Computed values

| Crystal | Space group | System | Theory | Remark | Result | experiment |
|---|---|---|---|---|---|---|
| nickel disulfide | P2_1/c | two-dimensional (2D) nanosheet, 4 layers | r²SCAN+rVV10 | - | energy of cleavage 0.5 J/m² | - |
| Sr5Cu2O8 | I4/mmm | neutral vacant strontium site (Vac(Sr)) (site 2 of 2), 45-atom cell, from the pure elements | PET-OMat-S (machine-learned potential) | - | E_form 6.5 eV | - |
| Pt3Pd7 | C2/m | (100) slab, 6.9 Å film | HSE06 hybrid DFT | - | calculated band-gap energy 0.0 eV | - |
| IrRhPd | P-3m1 | (10-10) slab, 7.0 Å film | DFT (PBEsol) | - | vacuum work function 5.2 eV | - |
| Ti4SnC2Se | P-6m2 | hafnium atom occupying a titanium lattice site (Hf(Ti)) (site 1 of 2), 1 in 16 | r²SCAN+D3(BJ)-ATM+SOC | - | density of states N(E) averaged over approximately E_F ± 0.4 eV 0.416 states/eV per atom | - |
| Y5Bi4Se | I4/m | neutral vacant yttrium site (Vac(Y)) (next to 5 Bi and 1 Se), 30-atom cell | r2SCAN meta-GGA | - | mean outward NN displacement Δr around the defect -0.033 Å; greatest distance moved by any host atom 0.148 Å | - |
| Co2PdNi | P-6m2 | - | DFT (PBEsol) | without LO-TO splitting | highest-frequency Γ mode without LO–TO splitting 293 cm⁻¹ | - |
| Fe2Mo | P6_3/mmc | (10-10) slab, 12.0 Å film | vdW-DF2 | doubtful: it includes the strain energy of another functional's geometry | surface energy γ 2.4 J/m² | - |
| gold(I) chloride | I4_1/amd | - | r2SCAN meta-GGA | - | unit-cell parameter a 6.910 Å; lattice constant c 8.624 Å | a = 6.734, c = 8.674 Å (single crystal) |
| Ni7In3 | C2/m | (010) surface, 3.8 Å film | HSE06 hybrid DFT | - | vacuum work function 4.4 eV | - |
| In2SnBi2 | C2/m | Tl substituting for In (2-fold site), 1 in 12 | DFT (PBEsol) | - | unit-cell parameter a 9.506 Å; cell length b 5.595 Å; lattice constant c 11.44 Å; doped-site bond distance d_avg, averaged over the 2 nearest neighbours 3.164 Å; per-atom volume change ΔV/V_0 0.339 % | - |
| SrRuP2O8 | C2/m | - | HSE06 hybrid DFT | - | calculated gap between the highest occupied and lowest unoccupied levels 1.973 eV; largest local spin magnetic moment μ_spin 1.293 Bohr magnetons | - |
| MnFe5GeGa | Amm2 | - | DFT (PBEsol) | - | mean interatomic distance between iron and its 12 nearest neighbouring atoms 2.524 Å | - |
| Cd3HgZn3S7 | R3m | neutral vacant sulfur site (Vac(S)) (site 3 of 7), 42-atom cell | B3LYP | - | calculated largest energy gap near the Fermi level 1.822 eV; calculated gap between the highest occupied and lowest unoccupied levels 1.822 eV | - |
| MoCo3Ge4 | R3 | - | WC | doubtful: it includes the strain energy of another functional's geometry | formation energy -0.1 eV per atom | - |
| W2MoAl3N6 | P3m1 | neutral tungsten on the molybdenum site (W(Mo)), 48-atom cell | HSE06 hybrid DFT | doubtful: the cells may differ in a second way, such as a distortion that only some of them made, so their differences needn't come from the stated change | M_tot per cell 0.092 Bohr magnetons; largest local spin magnetic moment μ_spin 0.022 Bohr magnetons | - |